Computed values

Calculations on Ge4Se3S (space group Pm) with r2SCAN+rVV10 yield a net magnetic moment of 0.00 μB/atom.
With r2SCAN+U+rVV10, we obtain for titanium dioxide-II a volume of 10.2 Å³/atom. Experiment gives TiO2 (P42/mnm) a volume of 10.41 Å³/atom (diffraction).
Calculations on KCa7GaSn6Te7O42 (space group P3) with r2SCAN+rVV10 yield a density of 5.11 g/cm³, an energy above competing phases of 45 meV/atom and a cohesive energy of 4.75 eV/atom.
With DFT-r2SCAN, we obtain for SmRh2Ge2 (samarium rhodium germanide) (space group #139) a density of 9.38 g/cm³, an energy above competing phases of -69 meV/atom and a states at Fermi level of 0.52 per eV per atom.
With r2SCAN+rVV10, we obtain for ordered InSb0.5As0.5 (space group #19) a shear modulus of 21 GPa and a Young's modulus of 50 GPa.
Calculations on the (0001) face of Ba2Zr6N9 (barium zirconium nitride) (space group #162) with DFT-r2SCAN yield a surface energy of 0.46 J/m2.
Calculations on Ba2ZnS3 (space group Pnma) with DFT-r2SCAN yield a net magnetic moment of 0.00 μB/atom.
With DFT-PBEsol, we obtain for the (001) surface of LiZrNbN3 (space group Cmcm) a work function of 3.25 eV.
Calculations on Mo3N4 (molybdenum nitride) (space group #186) with DFT-r2SCAN yield a density of 7.49 g/cm³, an energy above competing phases of 317 meV/atom, a cohesive energy of 5.39 eV/atom and a states at Fermi level of 0.46 per eV per atom.
Calculations on CsAsS6 (space group #31) with r2SCAN+rVV10 yield a calculated least direct gap of 2.30 eV.
Calculations on intermetallic RbPt2In3 (space group #129) with r2SCAN+rVV10 yield a net magnetic moment of 0.00 μB/atom.
Calculations on YTi31C32 (yttrium titanium carbide) (space group #221) with DFT-r2SCAN yield a volume of 10.3 Å³/atom.
Calculations on RbZnP (rubidium zinc phosphide) (space group #194) with r2SCAN+rVV10 yield a formation energy of -0.55 eV/atom.
With DFT-r2SCAN, we obtain for intermetallic Ti2Be3Ga (space group #194) a density of 4.42 g/cm³, an energy above competing phases of -8 meV/atom, a cohesive energy of 4.28 eV/atom and a states at Fermi level of 0.42 per eV per atom.
With DFT-r2SCAN, we obtain for the (0 0 1) face of intermetallic Ti3Tc2Cd (space group #123) a surface energy of 1.29 J/m2.
Calculations on Ti7C6 (titanium carbide) (space group #2) with DFT-r2SCAN yield a net magnetic moment of 0.00 μB/atom.